Calculated properties

| crystal | symmetry | case | method | remark | result | experiment |
|---|---|---|---|---|---|---|
| MgZnPtO4 | Imma, #74 | - | r²SCAN | - | electronic contribution to the dielectric constant from r2SCAN 4.88 | - |
| CuPdSbS3 | P212121, #19 | - | r²SCAN | - | Debye-averaged speed of sound 2.34 km/s; max. P-wave velocity VP over all directions 4.33 km/s; speed of the slowest acoustic mode in its slowest direction 1.69 km/s; polycrystalline acoustic impedance 21.5 MRayl; Cahill minimum thermal conductivity κ_min at 300 K 0.59 W/m-K | - |
| Ti3TaC4 | Cmmm, #65 | - | r²SCAN | - | cell volume per atom 10.4 Å³/atom | - |
| LaAu2Bi | P63/mmc | - | r2SCAN+rVV10 | - | calculated E_gap 0.00 eV | - |
| PtSi3P2 | P1, #1 | temperature: 300, mass of: Pt, mass: 29.0 | Boltzmann equation in r2SCAN, with Pt's mass set to 29 | - | orientation-averaged phonon thermal conductivity at 300 K from the Boltzmann transport equation using r²SCAN and a modified mass for one element 48.29 W/m-K; r2SCAN Boltzmann-transport lattice thermal conductivity κl along the best-conducting direction at 300 K after mass substitution on one element 51.73 W/m-K; κ_lat along the lowest-conductivity axis (T = 300 K, BTE, r²SCAN, mass of one atomic species changed) 45.34 W/m-K; r2SCAN-BTE phonon thermal conductivity anisotropy factor (highest/lowest direction) at 300 K after changing the atomic mass of one element 1.14; mean phonon thermal conductivity of the isotopically pure crystal at 300 K from the Boltzmann transport equation in r2SCAN, with the mass of one element altered 49.13 W/m-K; average phonon linewidth-to-frequency ratio at 300 K from the r2SCAN Boltzmann transport equation with the mass of one element modified 0.24 % | - |
| anhydrite (CaSO4) | Cmcm | - | r²SCAN | - | calculated smallest valence-to-conduction band separation at the same k-point 7.44 eV | - |
| HgTeO3 | P-1, #2 | (10-1) surface | r²SCAN | - | VBM depth below vacuum 6.43 eV | - |
| TiW7 | P4/mmm | - | r2SCAN, from the optical spectrum | - | Drude plasma energy ħω_p 6.10 eV | - |
| Co3O2(BO3) ludwigite | - | - | HSE | - | magnetic moment 0.33 Bohr magnetons per atom | - |
| ZrVC2 | R-3m, #166 | - | r²SCAN | - | shear modulus of elasticity 188 GPa; elastic modulus (E) 456 GPa | - |
| MnOs | Pmma, #51 | - | r2SCAN+DMFT at 600 K with a fixed double counting | with mostly assumed scattering | κel (DMFT, PM phase, T = 600 K) 56.2 W/m-K | - |
| MgAgAs-type YAuPb | - | - | r2SCAN, with independent particles | - | imaginary refractive index k of the film at 193 nm 1.61; film refractive index at 193 nm 1.01; thickness giving an optical density (OD) of 3 at a wavelength of 193 nm 70 nm | - |
| K2SnAs2S6 | P-3, #147 | - | r2SCAN+rVV10 | - | cell volume per atom 25.2 Å³/atom | volume 25.59 Å³/atom (293 K, diffraction) |
| LuMn4Al8 | I4/mmm, #139 | - | r²SCAN | - | compression modulus 98 GPa | - |
| La4P3Br | R-3m, #166 | - | r²SCAN | - | cell volume per atom 28.3 Å³/atom | - |
| Mg5Rh2 | P63/mmc, #194 | - | GGA-PBEsol | - | heat of formation -0.33 eV/atom | - |
| Sc2SiTe4 | C2/m, #12 | - | HSE | - | calculated smallest valence-to-conduction band separation at the same k-point 0.99 eV | - |
| KSnIO6 | P312 | - | HSE | - | low-frequency dielectric constant 6.5 | - |
| In2Ga4O9 | P-3c1, #165 | - | r²SCAN | - | calculated density 6.77 g/cc; energy relative to competing phases 49 meV per atom; energy of cohesion 4.71 eV/atom | - |
| La3Pd4Zn4 | Immm, #71 | - | r²SCAN | - | calculated density 8.13 g/cc; energy relative to competing phases -10 meV per atom; energy of cohesion 3.82 eV/atom; N(EF) 0.49 per eV per atom | - |
| Tm3CrO6 | R-3, #148 | - | Boltzmann equation in r2SCAN | without scattering by spins | ratio of largest to smallest principal lattice thermal conductivity at 300 K from the phonon Boltzmann equation at the r²SCAN level 1.21; r2SCAN BTE phonon thermal conductivity κph in the direction of poorest heat conduction at 300 K 12.61 W/m-K; average lattice thermal conductivity at 300 K from the Boltzmann transport equation with r2SCAN 14.35 W/m-K | - |
| Cu2Te | C2/m | temperature: 40 | Boltzmann equation in r2SCAN+rVV10 | without scattering by electrons; metallic, and in good metals electrons carry most of the heat; the lattice part leaves out scattering by electrons, so may be too high | average lattice thermal conductivity at 40 K from the Boltzmann transport equation with r2SCAN 19.50 W/m-K; r2SCAN BTE phonon thermal conductivity κph in the direction of poorest heat conduction at 40 K 8.93 W/m-K; ratio of largest to smallest principal lattice thermal conductivity at 40 K from the phonon Boltzmann equation at the r²SCAN level 2.83 | - |
| huntite-type DyAl3(BO3)4 | - | - | r²SCAN | 4f moments left out | magnetic moment 0.00 Bohr magnetons per atom | - |
| BeI2 | Ibam, #72 | - | HSE06+D3 | - | cell volume per atom 31.9 Å³/atom | volume 34.29 Å³/atom (diffraction) |